Simulation summary

- In₆N₅As [P31m, trigonal]: GFN1-xTB (tight binding) (remark: without LO-TO splitting) highest zone-center phonon 432 cm-1
- Ba2SnGe [Amm2], +2.25% biaxial strain in the (001) plane, other dimensions held: DFT (PBEsol) (remark: without LO-TO splitting) highest zone-center phonon 155 cm-1
- barium sulfite (BaSO₃) [P2₁/m, monoclinic]: PET-OMAD-S (machine-learned potential) (remark: without LO-TO splitting) highest zone-center phonon 927 cm-1
- AgGa₂AsTe₂ [I-4m2, tetragonal]: PET-MAD-S 1.6 (machine-learned potential) (remark: without LO-TO splitting) highest zone-center phonon 244 cm-1
- tetragonal platinum(II) sulfide, -1% uniaxial strain along [100]: CHGNet 0.3.0 (machine-learned potential) (remark: without LO-TO splitting) highest zone-center phonon 193 cm-1
- stannite copper zinc germanium selenide, +3.6% shear strain between [001] and [100]: DFT (PBEsol) (remark: without LO-TO splitting) highest zone-center phonon 261 cm-1
- wurtzite cadmium sulphide, +1% uniaxial strain along [0001]: DFT (PBEsol) (remark: without LO-TO splitting) highest zone-center phonon 293 cm-1 [measured: CdS (F-43m): highest zone-centre phonon 246 cm⁻¹ (film, 4.1 nm, 100 K, in situ resonant Raman)]
- lead diselenide (PbSe₂) [I4/mcm, tetragonal], +1.5% uniaxial strain along [100], other dimensions held: optB88-vdW (remark: without LO-TO splitting) highest zone-center phonon 244 cm-1